| crystal | symmetry | system | theory | remark | result | expt. |
|---|---|---|---|---|---|---|
| ZnGeSe₃ | No. 148 | - | N12-SX | - | calculated band gap 0.74 eV | - |
| MnZn6Ga6 | C2/m | - | LDA | - | density of states within about 0.4 eV of the Fermi level 0.458 states/eV per atom; spin polarisation near the Fermi level -26.26 %; largest spin moment on one atom 2.246 μB | - |
| platinum phosphide PtP | No. 166 | -1.5% biaxial strain in the (0001) plane | PET-MAD-S 1.6 (machine-learned potential) | - | energy relative to the unstrained cell 4.725 meV/atom; mean in-plane stress, positive in tension -2.787 GPa | - |
| Cs3K2AuSb2 | R-3m | - | HSE06 | - | volume 42.0 Å³/atom | - |
| intermetallic EuPd₅ | No. 191 | - | GGA-PBEsol | - | lattice constant a 5.287 Å; lattice constant c 4.379 Å; density 10.72 g/cm³; mean distance to the nearest neighbour 2.720 Å; shortest distance from Pd to its first shell of neighbours 2.643 Å; longest distance from Pd to its first shell of neighbours 2.669 Å | - |
| potassium silver rhodium chloride K₂AgRhCl₆ | No. 225 | - | PET-OMAD-S (machine-learned potential) | - | formation energy -1.16 eV/atom | - |
| intermetallic TaTiPt₁₀ | No. 47 | - | SevenNet-0 (machine-learned potential) | - | formation energy -0.58 eV/atom | - |
| Al₂PSb | No. 122 | -0.8% uniaxial strain along [100] | HSE06 | - | calculated band gap 1.81 eV | - |
| rubidium silver zirconium selenide Rb₂Ag₂ZrSe₄ | No. 21 | - | HSE06 | - | longest distance from Se to its first shell of neighbours 2.699 Å | - |
| Cs₂PtI₆ (cesium hexaiodoplatinate) | No. 225 | - | r²SCAN | - | lattice constant a 11.57 Å; density 5.245 g/cm³; mean distance to the nearest neighbour 3.010 Å; shortest distance from Pt to its first shell of neighbours 2.701 Å; longest distance from Pt to its first shell of neighbours 2.701 Å | a = 11.158 Å (diffraction) |
| cassiterite (stannic oxide) | - | - | HSE06 | doubtful: it includes the strain energy of another functional's geometry | formation energy -1.73 eV/atom | formation enthalpy -138.1 kcal/mol, or -1.996 eV/atom (291 K) |
| intermetallic Y₂TaNbSn₂ | No. 115 | - | HSE06 | - | volume 23.7 Å³/atom | - |